## CsCl-type YRh
DFT-PBEsol results
bulk modulus: 122 GPa

## TiPdSi₂ (titanium palladium silicide) (P2₁/m), +3.6% shear strain between [001] and [010]
DFT-PBEsol results
density of states within about 0.2 eV of the Fermi level: 0.334 states/eV per atom
energy relative to the unstrained cell: 4.907 meV/atom
shear stress: 2.986 GPa

## Hf1 La1 N1 O2 (Pmma), at 9 GPa
DFT-r2SCAN results
calculated smallest direct gap: 1.714 eV
expt.: Hf1 La1 N1 O2 (Pnma) at ambient pressure: band gap = 3.35 eV

## BaSrZrSnO6 (F-43m), +2.4% biaxial strain in the (001) plane, other dimensions held
SevenNet-l3i5+D3(BJ) (machine-learned potential) results
energy relative to the unstrained cell: 18.32 meV/atom
mean in-plane stress, positive in tension: 7.979 GPa

## scandium chromite (R3c), spins ferromagnetic
DFT-r2SCAN results
largest spin moment on one atom: 2.464 μB
expt.: ScCrO3 (Pnma): ordered moment = 2.7 μB (for Cr, 1.5 K, neutron powder diffraction)

## Ge1 Ni4 Si3 (Pm), -2.25% biaxial strain in the (010) plane
DFT-PBE results
volume: 12.4 Å³ per atom

## TbCo₆Si₆ (terbium cobalt silicide) (P6/mmm)
DFT-PBE results
lattice constant a: 4.948 Å
lattice constant c: 7.620 Å

## ScInN₂ (scandium indium nitride) (R3̄m), -0.75% biaxial strain in the (0001) plane
DFT-PBEsol results
calculated band gap: 1.75 eV

## HfTi₃O₈ (hafnium titanium oxide) (P2/m), -0.5% biaxial strain in the (001) plane
DFT-PBE results
hole mass (harmonic mean over directions): 2.346 m_e
energy relative to the unstrained cell: 0.530 meV/atom
mean in-plane stress, positive in tension: -1.507 GPa

## In₃GaP₄ (indium gallium phosphide) (R3m), -0.8% biaxial strain in the (0001) plane
LAK results
hole mass (harmonic mean over directions): 0.252 m_e

## InGaSb₂ (indium gallium antimonide) (R3̄m)
PET-OMAD-S (machine-learned potential) results
shear modulus (Hill average): 16.35 GPa
Young's modulus (Hill average): 44.60 GPa
elastic constant C11: 77.34 GPa
elastic constant C12: 35.87 GPa
elastic constant C13: 48.81 GPa
elastic constant C33: 70.71 GPa

## Se2 Te2 W1 Zr1 (P2/m)
DFT-PBEsol results
lowest optical phonon at the zone centre (negative if imaginary): 72.72 cm⁻¹

## rock-salt SrSe (Fm-3m)
DFT-PBEsol results
volume: 29.9 Å³ per atom
expt.: volume = 30.23 Å³/atom (diffraction)

## C1 Ge1 Si1 Sn1 (Pmm2)
DFT-PBEsol results
volume: 18.1 Å³ per atom

## Ge2 Hf1 Si2 W1 (C2)
rSCAN results
density of states within about 0.2 eV of the Fermi level: 0.191 states/eV per atom

## LuCrGe₂ (lutetium chromium germanide) (Cmcm)
DFT-PBE results
net magnetic moment: 0.45 μB per atom

## Cd5 S3 Se3 Zn1 (P3m1), -0.5% biaxial strain in the (0001) plane
HSE06@PBE results
calculated smallest direct gap: 1.468 eV

## Cd6ZnS7 (I-4m2), -3% biaxial strain in the (110) plane
DFT-PBE results
mean electron effective mass: 0.15 electron masses

## B2 cesium chloride, +0.5% biaxial strain in the (111) plane
DFT-PBEsol results
static dielectric constant: 8.6
expt.: unstrained CsCl (Pm-3m): static permittivity = 7.2 (table mostly at 300 K)

## Y₃Sc₂InN₆ (yttrium scandium indium nitride) (P3m1)
DFT-r2SCAN results
elastic constant C13: 89.95 GPa
elastic constant C33: 365.9 GPa
elastic constant C44: 109.8 GPa
Poisson's ratio (Hill average): 0.231
longitudinal speed of sound in a polycrystal: 7.676 km/s
transverse speed of sound in a polycrystal: 4.539 km/s

## CdZnSSe (Pmm2), at 1.5 GPa
PBE+D3(BJ) results
hole mass (harmonic mean over directions): 0.256 m_e

## YNi₂Si₂ (yttrium nickel silicide) (I4/mmm), +2% uniaxial strain along [001]
DFT-PBEsol results
mean transverse strain: -0.716 %

## tetragonal zirconium trialuminide, +4.5% biaxial strain in the (001) plane, other dimensions held
EAM (force field) results
energy relative to the unstrained cell: 23.84 meV/atom
mean in-plane stress, positive in tension: 3.367 GPa

## ZrMoN₂ (zirconium molybdenum nitride) (P3̄m1), P-3m1 order with 25% unlike pairs
DFT-r2SCAN results
density: 8.040 g/cm³
mean distance to the nearest neighbour: 2.226 Å

## Li2HfO3 (C2/m), +3% biaxial strain in the (001) plane
DFT (LDA) results
lattice constant a: 9.621 Å
lattice constant b: 4.247 Å
lattice constant c: 3.119 Å
density: 6.263 g/cm³
mean distance to the nearest neighbour: 2.005 Å
shortest distance from O to its first shell of neighbours: 1.960 Å
expt.: unstrained Li2HfO3 (Cc): density = 6.54 g/cm³ (directly measured, not X-ray density)

## TaGa3 (I4/mmm)
DFT-PBE results
remark: without LO-TO splitting
highest zone-center phonon frequency: 215 cm⁻¹

## NbSiC2 (P3m1)
WC results
density of states within about 0.2 eV of the Fermi level: 0.592 states/eV per atom
mean Fermi velocity: 3.016 10⁵ m/s

## Mg₂CdBiCl₃ (magnesium cadmium bismuth chloride) (P4/mmm)
PET-OMAD-S (machine-learned potential) results
remark: without LO-TO splitting
highest zone-center phonon frequency: 291 cm⁻¹

## Rb₅AgSe₃ (rubidium silver selenide) (P6̄2m)
DFT-PBE results
hole mass (harmonic mean over directions): 2.679 m_e

## WMoS₄ (tungsten molybdenum sulfide), free-standing 2D crystal
DFT-r2SCAN results
calculated smallest direct gap: 1.821 eV

## chromium(III) telluride (P3̄1c)
DFT-PBEsol results
volume: 23.7 Å³ per atom
expt.: volume = 24.27 Å³/atom (diffraction)

## PbTi2NbO6 (P4/mmm)
MACE-MPA-0 (machine-learned potential) results
remark: without LO-TO splitting
highest zone-center phonon frequency: 649 cm⁻¹